DFT (r2SCAN) predicts that hexagonal TaWCN (space group P-6, hexagonal) has a theoretical density of 14.29 g cm⁻³, an average nearest-neighbor distance of 2.072 angstrom, a lattice parameter a of 5.227 angstrom, a lattice parameter c of 5.757 angstrom and an average distance from the W site to its first coordination shell of 2.116 angstrom.

DFT (PBEsol) predicts that rhombohedral TiBiFe2O6 (space group R3, rhombohedral) (remark: not the ground state) has a theoretical density of 6.718 g cm⁻³, an average nearest-neighbor distance of 1.979 angstrom, a lattice parameter a of 5.295 angstrom, a lattice parameter c of 14.19 angstrom and a mean Ti-site bond distance (CN = 6) of 1.990 angstrom.

DFT (PBEsol) gives monoclinic Sn2CGe (space group Cm, monoclinic) a theoretical density of 6.225 g cm⁻³, an average nearest-neighbor distance of 2.343 angstrom, a lattice parameter a of 14.43 angstrom, a lattice constant b of 3.857 angstrom, a lattice parameter c of 9.632 angstrom and a cell angle beta (conventional cell) of 105.9 deg.

rev-vdW-DF2 gives rhombohedral LiAuTaI6 (space group R3, rhombohedral) a theoretical density of 6.348 g cm⁻³, an average nearest-neighbor distance of 2.748 angstrom, a lattice parameter a of 7.246 angstrom, a lattice parameter c of 19.78 angstrom and an average distance from the I site to its first coordination shell of 2.839 angstrom.

When Ba2CuWO6 (I4/m) is measured, a = 5.567, c = 8.629 Å (powder XRD). DFT (PBEsol) gives double perovskite Ba2CuWO6 a theoretical density of 7.752 g cm⁻³, an average nearest-neighbor distance of 2.101 angstrom, a lattice parameter a of 5.524 angstrom, a lattice parameter c of 8.676 angstrom and a mean Cu-site bond distance (CN = 6) of 2.122 angstrom.

DFT (PBE) gives tetragonal KScF4 (space group I-4m2, tetragonal) a theoretical density of 2.513 g cm⁻³, an average nearest-neighbor distance of 2.069 angstrom, a lattice parameter a of 7.786 angstrom, a lattice parameter c of 3.489 angstrom and a mean Sc-site bond distance (CN = 4) of 1.929 angstrom.

PBE+D3(BJ) predicts that trigonal Au2Ga2S3Se (space group P3m1, trigonal) has a theoretical density of 6.793 g cm⁻³, an average nearest-neighbor distance of 2.496 angstrom, a lattice parameter a of 4.307 angstrom, a lattice parameter c of 10.78 angstrom and a mean Au-site bond distance (CN = 4) of 2.500 angstrom.

Experiment gives Ta2O5 (orthorhombic) a density of 8.27 g/cm³. DFT (PBEsol) predicts that orthorhombic Ta2O5 (space group Cmmm, orthorhombic) has a theoretical density of 7.584 g cm⁻³, an average nearest-neighbor distance of 1.936 angstrom, a lattice parameter a of 3.845 angstrom, a lattice constant b of 13.02 angstrom, a lattice parameter c of 3.865 angstrom and a minimum pair distance r_min around Ta sites of 1.903 angstrom.

rev-vdW-DF2 predicts that tetragonal ZnGeO2 (space group P4/nmm, tetragonal) has a theoretical density of 5.184 g cm⁻³, an average nearest-neighbor distance of 2.025 angstrom, a lattice parameter a of 3.798 angstrom and a mean Zn-site bond distance (CN = 4) of 1.987 angstrom.

DFT (r2SCAN) predicts that Cu2HgBr4 (space group I-42m) has a theoretical density of 5.572 g cm⁻³, an average nearest-neighbor distance of 2.479 angstrom, a lattice parameter a of 5.648 angstrom, a lattice parameter c of 12.10 angstrom and a mean Br-site bond distance (CN = 3) of 2.526 angstrom.

rev-vdW-DF2 predicts that rhombohedral GeBi2SeTe3 (space group R3m, rhombohedral) has a theoretical density of 7.246 g cm⁻³, an average nearest-neighbor distance of 2.984 angstrom, a lattice parameter a of 4.297 angstrom, a lattice parameter c of 40.95 angstrom and a mean Bi-site bond distance (CN = 6) of 3.122 angstrom.

DFT (PBEsol) predicts that tetragonal Sr2ZrTiO6 (space group P4mm, tetragonal) has a theoretical density of 5.234 g cm⁻³, an average nearest-neighbor distance of 2.092 angstrom, a lattice parameter a of 3.992 angstrom, a lattice parameter c of 8.168 angstrom and a minimum pair distance r_min around Ti sites of 1.801 angstrom.

Measurements on CdS (Fm-3m) find a = 5.464 Å (powder). Measurements on CdS (P63mc) find a density of 4.8 g/cm³ (Ag-activated scintillator). PBE+D3(BJ) predicts that B1 CdS (relaxed from the rocksalt structure) has a theoretical density of 5.992 g cm⁻³, an average nearest-neighbor distance of 2.715 angstrom, a lattice parameter a of 5.430 angstrom and a minimum pair distance r_min around Cd sites of 2.715 angstrom.

DFT (PBEsol) gives tetragonal HfSnO4 (space group P-4m2, tetragonal) a theoretical density of 8.919 g cm⁻³, an average nearest-neighbor distance of 2.043 angstrom, a lattice parameter a of 3.564 angstrom, a lattice parameter c of 5.295 angstrom and a mean Sn-site bond distance (CN = 4) of 2.047 angstrom.

DFT (PBE) predicts that tetragonal PbFe2SnO6 (space group P4/mmm, tetragonal) has a theoretical density of 7.699 g cm⁻³, an average nearest-neighbor distance of 2.081 angstrom, a lattice parameter a of 3.866 angstrom, a lattice parameter c of 7.699 angstrom and a mean Fe-site bond distance (CN = 6) of 1.931 angstrom.

DFT (PBEsol) gives tetragonal CaTi3O6 (space group P4/mmm, tetragonal) a theoretical density of 4.169 g cm⁻³, an average nearest-neighbor distance of 2.057 angstrom, a lattice parameter a of 3.820 angstrom, a lattice parameter c of 7.635 angstrom and a mean Ca-site bond distance (CN = 12) of 2.737 angstrom.